{"formula": "PbS2Sn", "sg": "#166", "xc": "PET-OMAD-S (machine-learned potential)", "remark": "without LO-TO splitting", "top zone-centre optical mode [cm⁻¹]": 221}
{"formula": "TiMo3", "sg": "P4/mmm", "xc": "DFT (r2SCAN)", "remark": "without LO-TO splitting", "top zone-centre optical mode [cm⁻¹]": 307}
{"formula": "potassium hydride", "sg": "#225", "xc": "DFT-PBE", "remark": "without LO-TO splitting", "top zone-centre optical mode [cm⁻¹]": 437}
{"formula": "CNZr2", "sg": "#123", "xc": "PET-OMAD-S (machine-learned potential)", "remark": "without LO-TO splitting", "top zone-centre optical mode [cm⁻¹]": 545}
{"formula": "AlB2-type niobium diboride", "case": "+1% uniaxial strain along [0001]", "xc": "MACE-MPA-0 (machine-learned potential)", "remark": "without LO-TO splitting", "top zone-centre optical mode [cm⁻¹]": 768}
{"formula": "zinc-blende GaAs", "sg": "F-43m", "xc": "DFT-PBEsol", "remark": "without LO-TO splitting", "top zone-centre optical mode [cm⁻¹]": 263, "experiment": "highest zone-centre phonon = 269.1 cm⁻¹ (polycrystal, 295 K, micro-Raman)"}
{"formula": "anatase titanium(IV) oxide", "sg": "#141", "xc": "DFT-PBEsol", "remark": "without LO-TO splitting", "top zone-centre optical mode [cm⁻¹]": 622, "experiment": "highest zone-centre phonon = 639 cm⁻¹ (anatase, powder, Raman)"}
{"formula": "yttrium hypocarbide", "sg": "#166", "case": "-1.5% uniaxial strain along [0001]", "xc": "DFT (r2SCAN)", "remark": "without LO-TO splitting", "top zone-centre optical mode [cm⁻¹]": 401}
{"formula": "niobium(II) oxide", "sg": "#221", "xc": "DFT-PBEsol", "remark": "without LO-TO splitting", "top zone-centre optical mode [cm⁻¹]": 511}
{"formula": "AlAs2In2Sb", "sg": "#119", "xc": "DFT-PBEsol", "remark": "without LO-TO splitting", "top zone-centre optical mode [cm⁻¹]": 324}
{"formula": "CaCu2Si2", "sg": "#139", "xc": "DFT-PBEsol", "remark": "without LO-TO splitting", "top zone-centre optical mode [cm⁻¹]": 406}
{"formula": "Ge2MoTi", "sg": "#99", "xc": "DFT (r2SCAN)", "remark": "without LO-TO splitting", "top zone-centre optical mode [cm⁻¹]": 351}
{"formula": "BGaP2", "sg": "#156", "xc": "DFT-PBEsol", "remark": "without LO-TO splitting", "top zone-centre optical mode [cm⁻¹]": 708}
{"formula": "AlB2-type vanadium diboride", "case": "+0.75% uniaxial strain along [11-20]", "xc": "PET-OMAD-S (machine-learned potential)", "remark": "without LO-TO splitting", "top zone-centre optical mode [cm⁻¹]": 927}
{"formula": "magnesium metagermanate ilmenite", "xc": "PET-OMAD-S (machine-learned potential)", "remark": "without LO-TO splitting", "top zone-centre optical mode [cm⁻¹]": 682, "experiment": "highest zone-centre phonon = 719 cm⁻¹ (powder, 293 K, Raman spectroscopy)"}
{"formula": "argutite (germanium(IV) oxide)", "xc": "CHGNet 0.3.0 (machine-learned potential)", "remark": "without LO-TO splitting", "top zone-centre optical mode [cm⁻¹]": 766, "experiment": "highest zone-centre phonon = 873 cm⁻¹ (rutile-type, 300 K, micro-Raman spectroscopy)"}
{"formula": "ordered Sc0.5Al0.5N", "sg": "#156", "case": "+0.8% biaxial strain in the (0001) plane", "xc": "DFT-PBEsol", "remark": "without LO-TO splitting", "top zone-centre optical mode [cm⁻¹]": 653}
{"formula": "CSiW2", "sg": "#187", "xc": "DFT (r2SCAN)", "remark": "without LO-TO splitting", "top zone-centre optical mode [cm⁻¹]": 614}
{"formula": "NiAgCu2", "sg": "P4/mmm", "xc": "DFT-PBEsol", "remark": "without LO-TO splitting", "top zone-centre optical mode [cm⁻¹]": 248}
{"formula": "α-Sn", "sg": "Fd-3m", "case": "at 4 GPa", "xc": "AM05", "remark": "without LO-TO splitting", "top zone-centre optical mode [cm⁻¹]": 203, "experiment": "Sn (diamond cubic (alpha-Sn), Fd-3m): highest zone-centre phonon = 198 cm⁻¹ (film, 300 K, Raman spectroscopy)"}
{"formula": "CaBe2As2", "sg": "P-3m1", "xc": "DFT-PBEsol", "remark": "without LO-TO splitting", "top zone-centre optical mode [cm⁻¹]": 470}
{"formula": "α-elemental boron", "case": "at 2.5 GPa", "xc": "DFT-PBEsol", "remark": "without LO-TO splitting", "top zone-centre optical mode [cm⁻¹]": 1199}
{"formula": "B1 zirconium(III) nitride", "xc": "PET-OMAD-S (machine-learned potential)", "remark": "without LO-TO splitting", "top zone-centre optical mode [cm⁻¹]": 502}
{"formula": "pyrite-type NiAs2", "sg": "Pa-3", "xc": "PET-OMAD-S (machine-learned potential)", "remark": "without LO-TO splitting", "top zone-centre optical mode [cm⁻¹]": 272}